Calculated properties

r²SCAN+rVV10 predicts that NiMo3Te4 (No. 2) has a volume of 22.9 Å3/atom.
r²SCAN gives In3N (No. 193) a volume of 20.7 Å3/atom.
HSE06 gives CuFe3O6 (No. 206) a volume of 10.2 Å3/atom.
r²SCAN gives VCr3Ni3 (P21/m) a volume of 11.7 Å3/atom.
r²SCAN predicts that Pd2Te (No. 62) has a volume of 19.0 Å3/atom.
r²SCAN gives LaCu5Si (No. 140) a volume of 15.7 Å3/atom.
r²SCAN predicts that Sc3N (No. 12) has a volume of 18.6 Å3/atom.
r²SCAN predicts that Cs3Ag3Bi2 (No. 12) has a volume of 41.6 Å3/atom.
r²SCAN gives Zn3Mo2O9 (No. 11) a volume of 14.6 Å3/atom. Experiment gives it a volume of 14.68 Å³/atom (diffraction).
r²SCAN gives Ta5N3 (No. 15) a volume of 12.6 Å3/atom.
r²SCAN+rVV10 predicts that MgCrAs (No. 129) has a volume of 17.4 Å3/atom.
r²SCAN predicts that marcasite-type MnSb2 has a volume of 24.1 Å3/atom.